Simulation summary

- KLiNb2Se4 (space group P-3m1, No. 164), (11-20) surface, thickness t = 7.0 Å: PBE (remark: doubtful: the gap is so narrow that the bands may be crossed or inverted) computed Eg (direct) 0.077 eV
- face-centered cubic elemental rhodium, neutral interstitial rhodium, 27-atom supercell, referenced to the pure elements: MEAM (force field) defect formation energy 12.78 eV
- thortveitite-type indium pyrosilicate: PBE+D3(BJ) average volume per atom 12.3 Å³ per atom [experiment: volume 11.89 Å³/atom (300 K, diffraction)]
- SnSi5GeC5 (space group Pm, No. 6): LDA (remark: doubtful: it includes the strain energy of another functional's geometry) ΔE_mix vs. Pm SnSi5Ge6 and Pm SnSi5C6 233.7 meV atom⁻¹
- bct C (space group I4/mmm): r2SCAN average volume per atom 5.9 Å³ per atom [experiment: C (Fd-3m): volume 5.67 Å³/atom (diffraction)]
- Al2CS (space group R3m, No. 160), (11-20) surface, thickness t = 10.4 Å: HSEsol computed Eg (direct) 1.700 eV
- FeGa (space group Pm-3m, No. 221), lithium-on-gallium substitution, site fraction 1/16: PBEsol substitutional energy 1.00 eV
- In3GaAlP2As3 (space group Cm, No. 8): PBEsol formation energy -0.27 eV atom⁻¹
- quartz-type germanium(IV) oxide, (0001) surface, thickness t = 9.4 Å: WC computed band-gap energy 2.62 eV [experiment: bulk GeO2 (hexagonal, quartz type, P3121): band gap 6.6 eV]
- Pb2HfTiO6 (space group Cm, No. 8), neutral vacancy on the oxygen sublattice (next to 1 Hf and 1 Ti), supercell size: 30 atoms: PBE computed maximum bandgap in the neighbourhood of the Fermi energy 1.192 eV, computed E_LUMO − E_HOMO 0.848 eV
- WMoTe4 (space group Pmn21), sheet, 2 layers: PBE+D3(BJ) cleavage energy 0.59 J m-2
- SrCaNbTiO6 (space group Pmmm, No. 47): r2SCAN+rVV10 (remark: doubtful: it includes the strain energy of another functional's geometry) ΔE_mix vs. P4/mmm Sr2NbTiO6 and P4/mmm Ca2NbTiO6 1.244 meV atom⁻¹